Simulation summary

According to PBE, titanite-type CaGe2O5 in #15 has an average volume per atom of 11.9 Å³/atom. In the lab, CaGe2O5 (P1) shows a volume of 11.28 Å³/atom (diffraction).
According to r²SCAN, MnO (manganese monoxide) in #136 has an average volume per atom of 13.6 Å³/atom. Experimentally, MnO (Fm-3m) has a volume of 10.97 Å³/atom (diffraction).